Computed values

Zn3CdO2S2 (C2), +3% isotropic strain within the (001) plane by PET-OMAD-S+D3(BJ) (machine-learned potential) → strain energy per atom 8.761 meV/atom, avg. in-plane stress (+ = tension) 2.956 GPa
Mg3N2 (R-3c) by GGA-PBEsol → atomic volume 12.0 Å³/atom
tantalum heminitride (P-31m) by r2SCAN+SOC → formation energy from the elements -1.03 eV/atom; vs expt.: formation enthalpy -270.7 kJ/mol (298.15 K, combustion bomb calorimetry)
Sr6As3ICl2 (C2/m) by LDA (remark: doubtful: it includes the strain energy of another functional's geometry) → ΔH_mix relative to Sr2AsCl (R-3m) and Sr2AsI (R-3m) 17.71 meV/atom
InAl3P2As2 (R3m), pressure: 2 GPa by DD-PBE0 → computed band-gap energy 1.90 eV
InBN2 (P-4m2), at 1.5 GPa by GGA-PBEsol → atomic volume 9.9 Å³/atom
Y3GaAlSb5 (R3m) by HSE → computed smallest valence-to-conduction band gap at the same k-point 0.790 eV, direction-averaged hole mass m_h (harmonic mean) 0.186 m0
Ti3Cu2 (I4/mmm), pressure: 8 GPa by EAM (force field) (remark: without LO-TO splitting) → highest phonon wavenumber at q = 0 (without LO–TO splitting) 320 1/cm
NiIn2 (P4/mmm) by PET-OMat-S (machine-learned potential) → B_0 74 GPa
Ir3Si (P4/mmm) by GGA-PBEsol → DOS near E_F (about ±0.2 eV) 1.123 states/eV per atom, Fermi velocity averaged over the Fermi surface 3.722 10⁵ m/s, G_VRH 120.3 GPa, Young's modulus (Voigt–Reuss–Hill average) 321.9 GPa, elastic stiffness constant C11 536.2 GPa, elastic stiffness constant C12 149.3 GPa
Ag2YInI6 (R3) by HSE → computed band-gap energy 2.79 eV
ordered CdSe0.25Te0.75 (P-4m2) by LDA → formation energy from the elements -0.40 eV/atom
gallium orthovanadate (C2/m), at the lattice parameters of AlVO4 by M05-2X → computed band-gap energy 7.09 eV
CdZn3S2Se2 (Amm2) by MACE-MPA-0 (machine-learned potential) → G_VRH 23.95 GPa, Young's modulus (Voigt–Reuss–Hill average) 62.93 GPa, Poisson's ratio (Voigt–Reuss–Hill average) 0.314, speed of sound (longitudinal, polycrystalline) 4.332 km/s, speed of sound (shear waves, polycrystal) 2.256 km/s, elastic-constant Debye temperature T_D 262.8 K
copper zinc tin sulphide (I-4), (001) plane strained biaxially by +3.6%, remaining dimensions unchanged by vdW-DF3-opt1 → strain energy per atom 23.82 meV/atom, avg. in-plane stress (+ = tension) 5.069 GPa
CaCu2O4 (I41/a) by r2SCAN0 → computed smallest valence-to-conduction band gap at the same k-point 3.194 eV
InGaB2N4 (I-42m), -0.8% isotropic strain within the (110) plane by PET-OMat-S (machine-learned potential) → strain energy per atom 1.943 meV/atom, avg. in-plane stress (+ = tension) -4.162 GPa
Ta2RhRu (P4/mmm) by HSE → wavenumber of the lowest-lying optical phonon at the Brillouin zone centre (negative if imaginary) -91.83 1/cm
CaRhNiSi2 (I-4m2), uniaxial strain ∥ [110]: +1.2% by HSE → atomic volume 15.8 Å³/atom
NiPt2B3 (C2/m) by GGA-PBEsol → DOS near E_F (about ±0.4 eV) 0.270 states/eV per atom, G_VRH 73.53 GPa, Young's modulus (Voigt–Reuss–Hill average) 198.4 GPa, highest zone-center phonon frequency of the computed cell 766.4 1/cm, ΔH_mix relative to PtB (R-3m) and NiB (R-3m) -6.635 meV/atom, Poisson's ratio (Voigt–Reuss–Hill average) 0.349
W2Mo2GeSi7 (P4mm) by HSE → DOS near E_F (about ±0.4 eV) 0.060 states/eV per atom
BaIr (R-3m), pressure: 2 GPa by r²SCAN → a 4.349 Å, average nearest-neighbor distance 2.898 Å, minimum first-shell coordination distance d_min of Ir 2.511 Å, longest Ir–X distance (X = first-shell neighbor) 2.511 Å, volumetric strain -8.975 %
LaScSe3 (Pnma) by HSE → computed band-gap energy 2.26 eV
ordered Sr0.5Ca0.5Br (R-3m) by GGA-PBEsol → DOS near E_F (about ±0.2 eV) 0.613 states/eV per atom, Fermi velocity averaged over the Fermi surface 3.365 10⁵ m/s
HfSc3Ga4Sb4 (I4mm) by HSE → formation energy from the elements -0.55 eV/atom
Au2Te2S (C2/m) by r²SCAN → mean radius of the first coordination shell around the gold site 2.843 Å
LaLuNb2S8 (I-4) by PET-OMAD-S (machine-learned potential) (remark: doubtful: the cell and its end members may not have kept one structure) → ΔH_mix relative to LaNbS4 (I41/a) and LuNbS4 (I41/a) 10.07 meV/atom
MgS2 (Pnnm), at the lattice parameters of MgSe2 by DD-r2SCANH → computed smallest valence-to-conduction band gap at the same k-point 3.470 eV
Cs2SN2 (R-3m) by AM05 → atomic volume 28.6 Å³/atom
silver sesquioxide (Fdd2) by HSE → atomic volume 12.7 Å³/atom; vs expt.: volume 12.36 Å³/atom (diffraction)
InGaSSe2 (R3m) by PET-OMat-S+D3(BJ) (machine-learned potential) → G_VRH 17.75 GPa, Young's modulus (Voigt–Reuss–Hill average) 44.92 GPa, elastic stiffness constant C11 91.38 GPa, elastic stiffness constant C12 31.80 GPa, elastic stiffness constant C13 13.23 GPa, elastic stiffness constant C33 32.45 GPa
antiperovskite Sr3PbO (Pm-3m), +2% biaxial strain in the (110) plane, other dimensions held by PET-OMAD-S (machine-learned potential) → strain energy per atom 7.256 meV/atom, avg. in-plane stress (+ = tension) 2.082 GPa